Compound; Space group; Theory; Atomic volume [Å³ per atom]; lab value
Bi2CuO3(SO4); C2/c; r2SCAN meta-GGA; 13.7; -
Li2ScPuO6; R3, #146; r2SCAN meta-GGA; 11.2; -
Ca2CoO4; Immm, #71; r2SCAN+U; 11.4; -
WCr2B4; Immm, #71; r2SCAN meta-GGA; 8.7; -
BaIn2Ga; Amm2, #38; r2SCAN meta-GGA; 28.6; -
C4H8Cl4N3O2P3; Cc, #9; r2SCAN+rVV10; 13.2; volume 13.67 Å³/atom (120 K, diffraction)
Y6SbAs2Se3; C2/m, #12; r2SCAN+rVV10; 25.0; -
Ba4PtAs; I4/mcm, #140; r2SCAN meta-GGA; 39.8; -
Y2NbRu5Si2; P4/mbm; r2SCAN meta-GGA; 16.2; -
Bi3In4S10; P-1, #2; r2SCAN meta-GGA; 23.5; -
BaAu2ZnIn; I-4m2, #119; r2SCAN meta-GGA; 24.7; -
Li2CaBr4; C2/m, #12; r2SCAN+rVV10; 27.6; -
Fe2RhPt5; Pbam, #55; r2SCAN meta-GGA; 14.5; -
PbNi2F9; C2; r2SCAN+U; 12.6; -
V4Cr2Mn3; P-3m1, #164; r2SCAN meta-GGA; 12.9; -
Ba2GdCl7; P21/c; r2SCAN+rVV10; 27.7; -
RbCrSbCl6; C2, #5; r2SCAN+U+rVV10; 30.8; -
YMg8Ag4; I4/mmm, #139; r2SCAN meta-GGA; 20.6; -
La2Co3Si5; Ibam, #72; r2SCAN meta-GGA; 16.1; -
AgCuPO4; Pbca; r2SCAN+U; 12.1; volume 12.03 Å³/atom (diffraction)
Ru4ZnAl5; P4/mmm, #123; r2SCAN meta-GGA; 13.5; -
LuNiGa; Pnma, #62; r2SCAN meta-GGA; 16.8; -
HfCu4Al8; I4/mmm, #139; r2SCAN meta-GGA; 14.4; -
Ba3Ag4Ge4; Immm, #71; r2SCAN meta-GGA; 26.1; -
Cs2Pa3NpO12; R-3m, #166; r2SCAN meta-GGA; 20.2; -
C6H6N4S4; C2/c, #15; r2SCAN+rVV10; 12.4; volume 13.40 Å³/atom (293 K, diffraction)
La2PdCu3Ge4; P-4m2, #115; r2SCAN meta-GGA; 18.5; -
AcAsS3; Pna2_1, #33; r2SCAN+rVV10; 24.6; -
CoPdAl2; P4/mmm, #123; r2SCAN meta-GGA; 13.0; -
GeTeSe; C2/m, #12; r2SCAN+rVV10; 29.0; -
La2Cu2Si3; Cmcm, #63; r2SCAN meta-GGA; 19.6; -
Y3Zn2; P4/mbm, #127; r2SCAN meta-GGA; 25.3; -